Simulation summary

ZrSn3S8, ultrathin sheet, uniaxial strain of +1.5% in the sheet plane, transverse to the shortest primitive vector by PBE0@PBE → EA 5.34 eV
Rb2MnTe2 (#72), biaxial ε_∥ = -1.5%, (001) plane by PET-OMat-S (machine-learned potential) → average volume per atom 40.1 Å^3/atom [observed: unstrained Rb2MnTe2 (Ibam): volume = 39.08 Å³/atom (diffraction)]
PbZnO2 (#129), biaxial ε_∥ = +2%, (001) plane by DFT-r2SCAN → directional harmonic mean hole mass ⟨1/m_h*⟩⁻¹ 0.775 m₀
PtNi2 (P21/m), no spin by WC (remark: doubtful: it includes the strain energy of another functional's geometry) → energy with respect to the ferromagnetically initialized state 46.78 meV per Ni atom